Calculated properties

When rhombohedral TiBaO3 (under uniaxial strain of -1% in the [0001] direction) is calculated with PET-MAD-S 1.6 (machine-learned potential), the strain energy is 0.934 meV/atom and the uniaxial stress σ (positive in tension) is -2.342 GPa.
We ran DFT (PBEsol) on PdPt4 [C2/m, #12] and found that its distance from platinum to the closest atom in its first coordination shell is 2.738 Å and its maximum distance from Pt to its first-shell neighbors is 2.779 Å.
We ran DFT (PBEsol) on VZn2Ge [P4/mmm] and found that its formation energy is 0.0 eV/atom.
We ran DFT (PBE) on Bi2Sb2SeTe5 [Pm] and found that its effective mass of electrons is 0.12 m_0.
When ordered Ta0.5Nb0.5C [R-3m, #166] is calculated with DFT (PBE), the V/N is 11 Å³ per atom.
We ran DFT (PBE) on half-Heusler FeTaSb (remark: without LO-TO splitting) and found that its highest Γ-point phonon frequency is 269 1/cm.
When InAl5P3As3 [Cm] is calculated with PET-MAD-S 1.6 (machine-learned potential) (remark: without LO-TO splitting), the highest Γ-point phonon frequency is 430 1/cm.
We ran TPSS on Zr4CdSnC2 [P-6m2] and found that its calculated E_gap is 0.0 eV.
When TiO2 [P42/nmc] (on the lattice of HfO2) is calculated with MS2, the calculated E_gap is 2.2 eV. In the lab, unstrained TiO2 (phase not stated) shows a band gap of 3.03 eV (300 K).
We ran DFT (PBE) on InCuSi [I4mm, #107] and found that its calculated E_gap is 0.0 eV.
When MoCSi [I4mm] (+1% biaxial strain in the (001) plane) is calculated with rSCAN, the mean density of states in a window of roughly ±0.2 eV centred on EF is 0.682 states/eV per atom and the ⟨vF⟩ is 4.405 10⁵ m/s.
We ran DFT (PBEsol) on CoRh [P-6m2, #187] (remark: doubtful: it includes the strain energy of another functional's geometry) and found that its formation energy is 0.1 eV/atom.
We ran DFT (PBE) on W [Im-3m, #229] and found that its elastic stiffness c44 is 145.7 GPa, its isotropic Poisson ratio (VRH) is 0.289, its aggregate compressional wave velocity VP is 5.163 km s⁻¹, its isotropic aggregate VS is 2.813 km s⁻¹ and its Debye temperature derived from elastic moduli is 369.9 K. In experiments on it, the C44 is 160.7 GPa (single crystal, 298 K), the Poisson's ratio is 0.28 (wire), the longitudinal speed of sound is 5221 m/s (293 K, annealed), the transverse speed of sound is 2.89 km/s (ultrasonic) and the Debye temperature is 400 K (calorimetric, low-temperature limit).
When W2Ag [Fmmm] is calculated with SCAN, the calculated E_gap is 0.0 eV.
When PtGe [P63/mmc] is calculated with MACE-MPA-0 (machine-learned potential), the formation energy is -0.5 eV/atom. Experiment gives PtGe (Pnma) a formation enthalpy of -91 kJ/mol (by direct synthesis calorimetry).
We ran DFT (PBE) on Ge2Si3O10 [C2] (+1% biaxial strain in the (001) plane) and found that its maximum distance from Si to its first-shell neighbors is 1.645 Å.
We ran MS2 on ZrTi2CaO6 [Fm-3m, #225] and found that its mean density of states in a window of roughly ±0.2 eV centred on EF is 0.547 states/eV per atom.
When R-Nb2O5 is calculated with DFT (PBE), the angle between the a and c axes of the conventional cell is 90.67 deg.
When InCo2CuO4 [C2/m, #12] (biaxially strained by +1% in the (001) plane) is calculated with DFT (PBEsol), the V/N is 11 Å³ per atom.
We ran PET-MAD-S 1.6 (machine-learned potential) on AlScYN3 [C2/m, #12] and found that its formation energy is -1.7 eV/atom.
We ran rev-vdW-DF2 on a two-dimensional structure of ordered SnS0.5Se1.5 and found that its calculated E_gap is 0.9 eV.
We ran r2SCAN meta-GGA on ordered Hf0.5Zr0.5O2 [I4_1/a, #88] (biaxially strained by +3% in the (001) plane) and found that its cell parameter a is 5.218 Å, its lattice parameter c is 10.29 Å, its crystal density is 7.909 g/cm³, its mean NN distance is 2.074 Å, its distance from hafnium to the closest atom in its first coordination shell is 2.064 Å and its maximum distance from Hf to its first-shell neighbors is 2.064 Å.
When NaLiS2 [P63/mmc] is calculated with revTPSS, the formation energy is -1.0 eV/atom.
When Al2Se3 [R3, #146] (biaxially strained by +2.25% in the (0001) plane) is calculated with r2SCAN meta-GGA, the cell parameter a is 6.855 Å, the lattice parameter c is 19.07 Å, the crystal density is 3.734 g/cm³, the mean NN distance is 2.359 Å, the distance from selenium to the closest atom in its first coordination shell is 2.284 Å and the maximum distance from Se to its first-shell neighbors is 2.701 Å. In the lab, unstrained Al2Se3 (α) shows a density of 3.91 g/cm³.
When ZrTiCN [R3m, #160] is calculated with r2SCAN meta-GGA, the mean density of states in a window of roughly ±0.2 eV centred on EF is 0.295 states/eV per atom and the ⟨vF⟩ is 6.825 10⁵ m/s.
We ran MACE-MPA-0 (machine-learned potential) on NbBiO4 [Cmmm, #65] (remark: without LO-TO splitting) and found that its highest Γ-point phonon frequency is 707 1/cm. Experiment gives NbBiO4 (Pnna) a highest zone-centre phonon of 894 cm⁻¹ (powder, Raman scattering at room temperature).
We ran r2SCAN meta-GGA on MoW2Si6 [C222, #21] (biaxially strained by -1.6% in the (100) plane) and found that its strain energy is 12.35 meV/atom and its mean biaxial stress (tension positive) is -9.443 GPa.
When ordered Al0.5Ga0.5 [P4/mmm, #123] is calculated with r2SCAN meta-GGA, the V/N is 16 Å³ per atom.
We ran r2SCAN meta-GGA on ordered Ti0.5Zr0.5O2 [P-4m2, #115] (remark: doubtful: it includes the strain energy of another functional's geometry) and found that its formation energy is -3.4 eV/atom. Experimentally, ZrTiO4 (orthorhombic alpha-PbO2 type, disordered, Pbcn) has a formation enthalpy of -2015 kJ/mol (powder, 298 K, oxide-melt solution calorimetry with tabulated oxide enthalpies).
We ran DFT (PBE) on Ni2Pd3MnFe2 [Amm2, #38] (remark: not the ground state) and found that its magnetic moment per atom is 1.5 μ_B/atom.
When Hf3ZrN4 [C2/c] is calculated with PET-OMAD-S (machine-learned potential), the compression modulus is 259 GPa.
We ran PET-OMAD-S (machine-learned potential) on AuBiS2 [P3m1] (at 6 GPa) and found that its V/N is 23 Å³ per atom.